{"compound": "cubic AlP", "system": "-1.6% uniaxial strain parallel to [110]", "method": "GFN1-xTB (tight binding)", "E(ε) − E(0) [meV atom⁻¹]": 1.756, "σ_uniaxial (tensile > 0) [GPa]": -1.681}
{"compound": "GaInSSe", "space_group": "Pm, No. 6", "method": "r2SCAN+D4", "hole eff. mass (directional harmonic avg.) [m₀]": 0.313}
{"compound": "SbTaAs₂Cl₂", "space_group": "P3m1, No. 156", "system": "2 GPa", "method": "PBE+D3(BJ)", "calculated band gap [eV]": 0.00}
{"compound": "TaPd", "space_group": "P4/nmm", "method": "optB88-vdW", "N(E) within ~0.2 eV of EF [states/eV per atom]": 0.610, "Fermi velocity averaged over the Fermi surface [10⁵ m/s]": 4.259}
{"compound": "NiIn₂F₄", "space_group": "I4/mmm, No. 139", "method": "PET-OMat-S (machine-learned potential)", "remark": "not the ground state", "volume [Å³/atom]": 17.1}
{"compound": "ZrO2", "space_group": "P42/nmc", "system": "+1.6% uniaxial strain along [100]", "method": "PET-OMAD-S (machine-learned potential)", "E(ε) − E(0) [meV atom⁻¹]": 2.066, "σ_uniaxial (tensile > 0) [GPa]": 3.773}
{"compound": "NbMo₂CN₂", "space_group": "Pm, No. 6", "system": "(001) plane strained biaxially by -3.6%", "method": "PBEsol", "a [angstrom]": 4.876, "b-axis lattice constant [angstrom]": 2.751, "unit cell dimension c [angstrom]": 5.304, "ρ [g/cm³]": 8.522, "average nearest-neighbour interatomic distance [angstrom]": 2.020, "shortest center-to-vertex distance in the N coordination polyhedron [angstrom]": 1.987}
{"compound": "Cu₉NiPt₂", "space_group": "P4/mmm, No. 123", "system": "(110) plane strained biaxially by -2%", "method": "SevenNet-0 (machine-learned potential)", "E(ε) − E(0) [meV atom⁻¹]": 7.435, "average in-plane normal stress (+ tensile, − compressive) [GPa]": -4.805}
{"compound": "CdSe", "space_group": "Fm-3m", "method": "PET-MAD-S 1.6 (machine-learned potential)", "polycrystalline shear modulus in the Voigt-Reuss-Hill approximation [GPa]": 30.32, "Hill-averaged Young's modulus [GPa]": 78.45, "elastic constant C11 [GPa]": 110.9, "elastic constant C12 [GPa]": 39.69, "elastic constant C44 [GPa]": 27.24, "polycrystalline Poisson's ratio ν (Hill average)": 0.294, "experimental value": "CdSe (P63mc): shear modulus = 15.3 GPa, Young's modulus = 42.17 GPa (polycrystal, 295 K, from pulse-echo speeds of sound), Poisson's ratio = 0.37"}
{"compound": "AsSbSe₂Te", "space_group": "R3m, No. 160", "method": "optB88-vdW", "hole eff. mass (directional harmonic avg.) [m₀]": 0.200}
{"compound": "TiO₂(B)", "space_group": "C2/m, No. 12", "method": "HSE06", "calculated band gap [eV]": 4.28, "experimental value": "band gap = 3.0 eV (TiO2 (B), n-type)"}
{"compound": "Ga₂InAs₃", "space_group": "P3m1, No. 156", "system": "(101̄0) plane strained biaxially by -0.8%", "method": "PBEsol", "volume [Å³/atom]": 24.3}